HSE gives NbAuLi (Cmme) a mean atomic volume of 17 A^3/atom.
r2SCAN+rVV10 gives PbSi5C6 (Pmm2, no. 25) (remark: doubtful) a me* of 0.39 m_e.
HSE gives PtCd3 (Pmmm, no. 47) a D(E) averaged from about 0.2 eV below to about 0.2 eV above EF of 0.255 states/eV per atom and a mean Fermi velocity ⟨vF⟩ of 12.54 10⁵ m/s.
LDA gives Mg6S2Te3Se (Cm, no. 8) a computed smallest direct gap of 1.271 eV.
r²SCAN gives CaZn3O4 (Amm2, no. 38) a ρ_calc of 4.547 g/cc, a mean nearest-neighbour distance of 1.985 angstrom, a lattice parameter a of 3.382 angstrom, a lattice parameter b of 7.854 angstrom, a c-axis lattice parameter of 8.256 angstrom and an avg. NN distance at the Ca site (4 neighbors) of 2.196 angstrom.
SevenNet-0 (machine-learned potential) predicts that CsTaOCl4 (C2, no. 5) has a K0 of 11 GPa.
In experiments on unstrained ZrN (Fm-3m), the band gap is 0 eV (a metal, no gap). LDA predicts that rock-salt ZrN ((111) in-plane biaxial strain of +3%, no out-of-plane cell relaxation) has a computed band gap Eg of 0.0 eV.
PET-OMAD-S (machine-learned potential) gives Zr2Pt2GaSb (I-42d, no. 122) an E_f of -1.0 eV per atom.
PET-MAD-S 1.6+D3(BJ) (machine-learned potential) predicts that Al4N3P (Pm, no. 6) has an E_f of -1.2 eV per atom.
PBEsol+D4 gives RbBrCl2 (P63/mmc) a computed band gap Eg of 2.5 eV.
PET-MAD-S 1.6 (machine-learned potential) predicts that TiPd2 (I4/mmm) (-2% uniaxial strain along [001]) has a total energy per atom referenced to zero strain of 2.956 meV atom⁻¹ and an axial stress under uniaxial loading (tensile positive) of -3.183 GPa.
r²SCAN predicts that D022 VPd3 (under biaxial strain of +2% in the (001) plane) has a net magnetization of 0.4 μB/atom.
LDA predicts that SrCaAg2Ga2 (P-3m1) has a computed band gap Eg of 0.0 eV.
GGA-PBEsol predicts that VGeP (P4/nmm, no. 129) has a K0 of 161 GPa.
LAK predicts that ordered Zn0.2Cd0.8Se0.2Te0.8 (Imm2, no. 44) has a computed smallest direct gap of 1.287 eV.
Experiment gives unstrained Ta2O5 (Pmmm) a volume of 12.73 Å³/atom (diffraction). r²SCAN gives Ta2O5 (Pmmn, no. 59) (+1% [001] uniaxial strain) a mean atomic volume of 14 A^3/atom.
SevenNet-0 (machine-learned potential) gives Ag2CdVTe4 (I-42m, no. 121) (-1.5% [001] uniaxial strain) a lowest optical-branch frequency at the BZ center (negative for an imaginary mode) of 26.65 1/cm.
GGA-PBEsol gives ScInAl2O6 (P-3m1, no. 164) (remark: without LO-TO splitting) a highest optical phonon frequency at Γ of 775 1/cm.
r²SCAN predicts that BaMn2PAs (I4mm, no. 107) (remark: doubtful) has an elastic stiffness c11 of -85.25 GPa, an elastic stiffness c12 of -155.8 GPa, an elastic stiffness c13 of -56.42 GPa, an elastic stiffness c33 of 79.03 GPa and an elastic stiffness c44 of 45.24 GPa.
GGA-PBEsol gives CoSnF6 (R-3, no. 148) (remark: without LO-TO splitting) a highest optical phonon frequency at Γ of 548 1/cm.
PET-OMat-S+D3(BJ) (machine-learned potential) predicts that ZnO (applied [0001]–[11-20] shear of +4.5%) has a total energy per atom referenced to zero strain of 2.978 meV atom⁻¹ and a shear stress τ of 1.651 GPa.
HSE predicts that Al2BPAs2 (P3m1, no. 156) (under biaxial strain of -1% in the (0001) plane) has a computed smallest direct gap of 1.194 eV.
GGA-PBEsol predicts that LiYSe2 (R-3m, no. 166) has an E_f of -1.7 eV per atom.
vdW-DF3-opt2 gives Sr2CuZn (R3m, no. 160) a D(E) averaged from about 0.2 eV below to about 0.2 eV above EF of 0.659 states/eV per atom and a mean Fermi velocity ⟨vF⟩ of 5.062 10⁵ m/s.